First-principles data

With PBE0@PBE, we obtain for the (11-20) surface plane of ordered InAs0.5P0.5 in P3m1, #156 (thickness t = 6.3 Å) a calculated smallest direct gap of 2.550 eV.

Calculations on monoclinic InSe in C2/m, #12 with r²SCAN+D3(BJ) yield a calculated smallest direct gap of 1.631 eV. As measured, InSe (layered) has a smallest direct gap of 1.42 eV (optical).

With PBEsol+D3, we obtain for the (0001) surface plane of phenacite-type Ge3N4 (thickness t = 4.6 Å) a calculated smallest direct gap of 0.470 eV.

With DFT-PBEsol, we obtain for ThPdSn in F-43m, #216 a calculated smallest direct gap of 0.431 eV.

Calculations on the (11-20) surface plane of ordered AlP0.5As0.5 in P3m1, #156 (thickness t = 7.9 Å) with DFT-PBE yield a calculated smallest direct gap of 1.825 eV.

With DFT-r2SCAN, we obtain for the (11-20) surface plane of BaNa2S2 in P-3m1, #164 (thickness t = 6.8 Å) a calculated smallest direct gap of 2.623 eV.

With HSE06@PBE, we obtain for an ultrathin sheet of InBr3 in C2/m, #12 (2-layer) a calculated smallest direct gap of 3.850 eV.

With DFT-PBEsol, we obtain for the (110) surface plane of zinc-blende AlP in F-43m, #216 (thickness t = 11.6 Å) a calculated smallest direct gap of 1.607 eV. In experiments on bulk AlP (F-43m), the smallest direct gap is 3.62 eV (experimental value from Madelung's handbook).

Calculations on the (110) surface plane of ZrSnSe4 in Imma, #74 (thickness t = 10.9 Å) with RPBE yield a calculated smallest direct gap of 0.601 eV.

With DFT-PBEsol, we obtain for Cd2P3Cl in C2/c a calculated smallest direct gap of 1.546 eV.

Calculations on the (110) surface plane of zinc-blende GaP (thickness t = 13.5 Å) with PBE0@PBE yield a calculated smallest direct gap of 3.084 eV. In experiments on bulk GaP (F-43m), the smallest direct gap is 2.8 eV.

With HSE06@PBE, we obtain for the (100) surface plane of o-HfO2 in Pca2_1, #29 (thickness t = 7.9 Å) a calculated smallest direct gap of 5.907 eV. As measured, bulk HfO2 (phase not stated) has a smallest direct gap of 5.9 eV.

With DFT (LDA), we obtain for PbZnTe2 in P63mc a calculated smallest direct gap of 0.814 eV.

Calculations on the (11-20) surface of Ga3AsSb2 in P3m1 (8.5 Å film) with DFT-PBE yield a calculated smallest direct gap of 1.052 eV.

With DFT-HSE06, we obtain for the (100) surface plane of Si3GeSn2 in Imm2, #44 (8.3 Å thick hydrogen-passivated film) a calculated smallest direct gap of 1.418 eV.

Calculations on a sheet of Bi2Sb2Se3Te3 in Cm (1 layer) with DFT-PBEsol yield a calculated smallest direct gap of 1.022 eV.